According to BEEF-vdW, ThSi2-type barium digermanide in I4_1/amd has a lattice constant a of 4.840 Å and a lattice constant c of 15.003 Å. Experiment gives BaGe2 (I41/amd) a = 4.755, c = 14.73 Å (alpha-ThSi2 type, high-pressure phase, X-ray diffraction). At the revPBE+D3 level, CdMoTeO6 in P-421m (remark: D3 may have made this false) shows a lattice constant a of 5.298 Å and a lattice constant c of 9.087 Å. In experiments on it, a = 5.286 Å (tetragonal). According to r²SCAN, C15 ScCo2 has a lattice constant a of 6.903 Å. In experiments on ScCo2 (Fd-3m), a = 6.928 Å (MgCu2 type). According to HSEsol, delta-AuSn in P63/mmc has a lattice constant a of 4.321 Å and a lattice constant c of 5.537 Å. In experiments on AuSn (P63/mmc), a = 4.328, c = 5.523 Å (hexagonal). At the AM05 level, chalcopyrite AgAlS2 in I-42d shows a lattice constant a of 5.641 Å and a lattice constant c of 10.486 Å. In experiments on it, a = 5.707, c = 10.28 Å (chalcopyrite, 298 K). According to OFR2, orthorhombic beryllium silicon nitride in Pna2_1 has a lattice constant a of 4.984 Å, a lattice constant b of 5.758 Å and a lattice constant c of 4.692 Å. As measured, BeSiN2 (Pna21) has a = 4.977, b = 5.747, c = 4.674 Å (diffraction, on the paper's own axes). At the optB88-vdW level, ferroselite (iron diselenide) shows a lattice constant a of 4.835 Å, a lattice constant b of 5.807 Å and a lattice constant c of 3.604 Å. When it is measured, a = 4.788, b = 5.778, c = 3.582 Å (198 K, diffraction, on the paper's own axes). At the HSE06 level, rocksalt thorium(IV) carbide shows a lattice constant a of 5.358 Å. When it is measured, a = 5.338 Å (NaCl type). At the revPBE level, FeGe2 (iron digermanide) in I4/mcm shows a lattice constant a of 5.952 Å and a lattice constant c of 4.969 Å. Experimentally, it has a = 5.911, c = 5.001 Å (C16 type). According to optB86b-vdW, LaNiC2 (lanthanum nickel dicarbide) in Amm2 has a lattice constant a of 3.960 Å, a lattice constant b of 4.549 Å and a lattice constant c of 6.113 Å. In experiments on it, a = 3.956, b = 4.563, c = 6.204 Å (on the paper's own axes). At the HSE06+D3 level, K2Mg(CO3)2 (dipotassium magnesium dicarbonate) in R-3m shows a lattice constant a of 5.120 Å and a lattice constant c of 17.044 Å. Experiment gives it a = 5.154, c = 17.288 Å (single crystal, synchrotron single-crystal XRD). According to r²SCAN, rhombohedral SbI3 in R-3 has a lattice constant a of 7.563 Å and a lattice constant c of 21.487 Å. Experimentally, SbI3 (R-3) has a = 7.48 Å (BiI3 type).